{"formula": "orthorhombic CsSe₃YZn", "sg": "Cmcm", "xc": "vdW-DF3-opt2", "E_form [eV per atom]": -1.46}
{"formula": "tetragonal As₂Fe₂Sr", "sg": "I4/mmm", "xc": "r2SCAN+D4", "calculated bandgap energy [eV]": 0.00}
{"formula": "hexagonal La2O2S", "sg": "P-3m1", "xc": "r2SCAN", "calculated direct gap Eg^dir [eV]": 3.59}
{"formula": "α-TeO2", "sg": "P41212", "case": "on the r2SCAN structure", "xc": "G₀W₀@HSE06", "calculated bandgap energy [eV]": 4.97, "observed": "optical gap = 3.5 eV"}
{"formula": "EuIn2As2", "sg": "P63/mmc", "xc": "PBEsol", "calculated bandgap energy [eV]": 0.00, "observed": "EuIn2As2 (P63/mmc): band gap = 0.1 eV (doped, infrared interband onset)"}
{"formula": "CoBr2", "sg": "P-3m1", "xc": "vdW-DF2", "rigidity modulus μ of the isotropic aggregate [GPa]": 9.50, "polycrystalline elastic modulus E [GPa]": 24.9, "Poisson coefficient ν in the isotropic approximation": 0.310, "c11 [GPa]": 55.7, "c12 [GPa]": 24.0, "c13 [GPa]": 9.3}
{"formula": "perovskite CrO₃Sm", "xc": "vdW-DF2", "remark": "4f moments left out", "spin contribution to the Cr magnetic moment [μ_B]": 2.31}
{"formula": "orthorhombic CuFe₂S₃", "xc": "optB88-vdW", "calculated bandgap energy [eV]": 0.21}
{"formula": "tetragonal HLiO", "sg": "P4/nmm", "xc": "r2SCAN+D3", "volume [Å3/atom]": 8.3, "observed": "volume = 9.08 Å³/atom (diffraction)"}
{"formula": "orthorhombic Br₃CsPb", "case": "structure relaxed with r2SCAN+D4", "xc": "r2SCAN", "remark": "of the electrons alone, at long wavelengths", "real part of the refractive index": 2.01, "birefringence": 0.0450}
{"formula": "Ni₂O₄Si spinel", "xc": "r2SCAN+D4", "E_form [eV per atom]": -2.00, "observed": "formation enthalpy = -1390 kJ/mol, or -2.058 eV/atom (powder, 298.15 K)"}
{"formula": "hexagonal La₂O₃", "sg": "P3̄m1", "xc": "r2SCAN", "a-axis lattice constant [Å]": 3.935, "c-axis length [Å]": 6.126, "observed": "a = 3.937, c = 6.13 Å (hexagonal)"}